DFT results

crystal, space group, functional, result, observed
TaMgCa2O5F, Pc, HSE06, computed Eg (direct) 6.31 eV, -
Mn2As2O7, C2/c, HSE06, computed Eg (direct) 3.35 eV, -
TaO5As, C2/c, HSE06, computed Eg (direct) 5.35 eV, -
NaOsO3, P21/m, r²SCAN, computed Eg (direct) 0.53 eV, "NaOsO3 (Pnma): band gap = 0.1 eV (extrapolated to 0 K, by optical conductivity)"
cadmium metaarsenate, P321, r2SCAN+rVV10, computed Eg (direct) 1.39 eV, -
TcB6O12, P-1, HSE06, computed Eg (direct) 1.57 eV; computed Eg (with SOC) 1.55 eV, -
Na2HgGeO4, Pc, HSE06, computed Eg (direct) 2.99 eV, -
NaCs2SiSe, P-42m, HSE06, computed Eg (direct) 2.18 eV; computed Eg (with SOC) 1.91 eV, -
GaAl31Sb38, R3, HSE06, computed Eg (direct) 1.19 eV; computed Eg (with SOC) 0.97 eV, -
nickel(II) stannate, R3c, r2SCAN+U, computed Eg (direct) 2.13 eV, -
V2Ti2O7, C2/m, r2SCAN+U, computed Eg (direct) 1.51 eV, -
Zr3MgLi4N6, P3m1, HSE06, computed Eg (direct) 1.21 eV; computed Eg (with SOC) 0.33 eV, -